LaSO(110) slab (Cmce), 10.7 Å thick film / revTPSS (remark: doubtful: it includes the strain energy of another functional's geometry) / surface energy per unit area: 0.93 J m⁻²
β-GaSe (P63/mmc), sheet, 2 layers / PBE+D3(BJ) / ionization potential: 5.47 eV; vs expt.: GaSe (P-6m2): ionisation energy = 5.4 eV (ultraviolet photoemission in ultrahigh vacuum)
NbRuSr2O6 (I4/m), neutral Nb-on-Sr antisite (Nb(Sr)), 30-atom simulation cell / MS2 / density of states within about 0.4 eV of the Fermi energy: 0.145 states/eV per atom / spin polarization near the Fermi level: 15.35 % / total spin magnetic moment of the cell: 0.570 μB / maximum local spin moment: 0.306 μB
In3P2Sb(010) slab (Imm2), 6.4 Å thick film / DFT (PBEsol) / WF: 4.62 eV
NiRbCl3 (P6_3/mmc) / PBE+U / maximum local spin moment: 1.740 μB; vs expt.: ordered moment = 1.3 μB (for Ni, at a low temperature, by neutron scattering)
Sn2GeSe6 (P-31m), two-dimensional (2D) nanosheet, 2 ML / r²SCAN+D3(BJ) / energy of cleavage: 0.30 J m⁻²
MnCdTe2 (P3m1) / MACE-MPA-0 (machine-learned potential) (remark: not the ground state) / lowest Γ-point phonon frequency excluding acoustic modes (imaginary reported as negative): 33.33 cm⁻¹
ordered Hf0.2Zr0.8Se2 (R-3m), neutral Se monovacancy (V(Se)) (site 3 of 5), pure-element reservoirs, 45-atom supercell / r2SCAN meta-GGA (remark: doubtful: it includes the strain energy of another functional's geometry) / ΔEf: 0.06 eV
α-GeS, two-dimensional (2D) nanosheet, 1L / DFT (PBE) / ionization potential: 4.94 eV; vs expt.: GeS (orthorhombic (GeS-type, Pnma)): ionisation energy = 5.7 eV (photoemission)
TlYBr4(010) slab (Cmmm), 15.7 Å thick film / DFT (PBEsol) / surface energy per unit area: 0.03 J m⁻²
Ti2CSn MAX phase (P63/mmc), neutral H interstitial, 32-atom cell, from the pure elements / DFT-LDA (remark: doubtful: it includes the strain energy of another functional's geometry) / ΔEf: 0.34 eV
Al3PN2(110) slab (Cmc2_1), 15.1 Å thick film / PET-OMAD-S (machine-learned potential) / surface energy per unit area: 1.33 J m⁻²
ZnSnSe2 (R3m), Al dopant on a Zn site (Al(Zn)), with 14.3% aluminum / PBE+D3 / computed largest gap near EF: 0.509 eV / computed ε(lowest unoccupied) − ε(highest occupied): 0.000 eV
SiO2(110) slab (I-4), 6.3 Å thick film / DFT (PBE) / surface energy per unit area: 1.58 J m⁻²; vs expt.: SiO2 (amorphous): mean surface energy = 0.27 J/m² (surface enthalpy)
MnPS3 (C2/m) / r²SCAN+rVV10 (remark: not the ground state) / cell volume per atom: 20.5 A^3/atom
AlGa2Sb3(010) slab (Imm2), 6.5 Å thick film / DFT (PBEsol) / surface energy per unit area: 0.57 J m⁻²
M-type TaLuO4, Nb dopant on a Ta site (Nb(Ta)), substituted fraction x = 1/4 / vdW-DF-cx (remark: doubtful: it includes the strain energy of another functional's geometry) / substitution energy: 0.64 eV
Cd3Zn2S5 (Cm) / DFT (PBEsol) / ΔHf: -0.69 eV atom⁻¹
ordered Sn0.5Ge0.5(11-20) slab (P3m1), 8.6 Å layer with hydrogen surface passivation / DFT (PBEsol) / ionization potential: 4.46 eV
Al3BN4, sheet / RPBE (remark: doubtful: it includes the strain energy of another functional's geometry) / mixing enthalpy ΔH_mix with respect to BN and AlN in the same 2D structure: 207.2 meV per atom
VTiO4(010) slab (Cmmm), 13.2 Å thick film / DFT (PBE) / average nearest-neighbor distance: 1.879 Å / z_max − z_min of the slab's atomic positions: 12.50 Å / shortest interatomic distance: 1.792 Å
orthorhombic ScLaO3 / HSEsol / computed electronic band gap: 5.84 eV; vs expt.: band gap = 6.0 eV (onset of optical conductivity)
PbTiTe3 (R3m), sheet, 2 layers / rev-vdW-DF2 / WF: 5.13 eV
Al3In (Pm-3m) / TPSS / ΔHf: 0.16 eV atom⁻¹
zinc-blende InSb (F-43m), As substituting for Sb, 1 in 16 / DFT (PBEsol) (remark: doubtful) / substitution energy: -0.14 eV
SnGeCSi9 (Cm) / DFT (PBEsol) / density of states within about 0.4 eV of the Fermi energy: 0.130 states/eV per atom
ZrSnS2Se2 (P3m1), In substituting for Sn (next to 6 S), 1 in 6 / DFT-LDA / computed largest gap near EF: 0.264 eV / computed ε(lowest unoccupied) − ε(highest occupied): 0.000 eV
PdTeSe(11-20) slab (P3m1), 9.8 Å thick film / rev-vdW-DF2 / surface energy per unit area: 0.82 J m⁻²
BiSbSeTe2 (P2/m), sheet, 1 layer / HSE06 hybrid DFT / E_vac − E_CBM: 4.24 eV
Sb4Se3S3 (C2/m) / PET-MAD-S 1.6+D3(BJ) (machine-learned potential) / ΔHf: -0.29 eV atom⁻¹
ordered Si0.5Ge0.25Sn0.25 (P-6m2), neutral Si monovacancy (V(Si)) (next to 4 Si), 32-atom simulation cell / DFT (PBE) / density of states within about 0.4 eV of the Fermi energy: 0.189 states/eV per atom
cubic InP(110) slab (F-43m), 8.3 Å thick film / HSE06@PBE / computed electronic band gap: 1.93 eV; vs expt.: bulk InP (cubic (-43m), F-43m): band gap = 1.35 eV